crystal  space group  system  method  calculated smallest valence-to-conduction band gap at the same k-point [eV]  expt.
wurtzite indium mononitride  P6_3mc  [1-100]–[11-20] shear strain: +1.8%  revM06  2.215  unstrained InN (P63mc): band gap 0.7 eV (photoluminescence)